Calculated properties

crystal  space group  case  functional  remark  volume [Å³/atom]  expt.
orthorhombic barium disilicide  -  biaxially strained by -1.5% in the (010) plane  PET-OMAD-S+D3(BJ) (machine-learned potential)  -  25.7  unstrained BaSi2 (Pnma): volume 29.03 Å³/atom (diffraction)
RuSe2 (ruthenium diselenide)  Pa-3, No. 205  -  rev-vdW-DF2  -  17.8  volume 17.41 Å³/atom (diffraction)
Y6FeBi2  P-62m, No. 189  -  r²SCAN  -  28.4  -
Sr4SeTe3  Cmmm, No. 65  -  GGA-PBEsol  -  34.6  -
C10H4Cl4N2O2  C2/c, No. 15  P = 1.5 GPa  MACE-MPA-0+D3(BJ) (machine-learned potential)  -  12.7  C10H4Cl4N2O2 (C2/c) at ambient pressure: volume 13.57 Å³/atom (173 K, diffraction)
MnFe6Co  P4/mmm, No. 123  uniaxial [001] strain of +0.75%  MEAM (force field)  -  11.8  -
LiRa2ReO6  Fm-3m, No. 225  -  r²SCAN  -  14.2  -
Ga3BP4  I-42m, No. 121  P = 6 GPa  GFN1-xTB (tight binding)  -  18.4  -
ScHgIn2  P4/mmm, No. 123  -  GGA-PBEsol  -  21.3  -
C4Cl3CoO4Pb  R3  -  rVV10  -  20.0  -
Al2PAs  R3m, No. 160  biaxially strained by -0.8% in the (10-10) plane  mBEEF  -  21.3  -
CaCd2O3  Cmmm, No. 65  -  r²SCAN  -  14.9  -
CuAg5  Cmmm  -  r²SCAN  -  16.4  -
Fe3GaN  Cmcm, No. 63  biaxially strained by +1.5% in the (001) plane  HSE  doubtful  12.4  -
VFeCoSi  P4222  -  GGA-PBEsol  -  10.9  -
Ba2BiBr  R-3m, No. 166  -  r²SCAN  -  43.6  -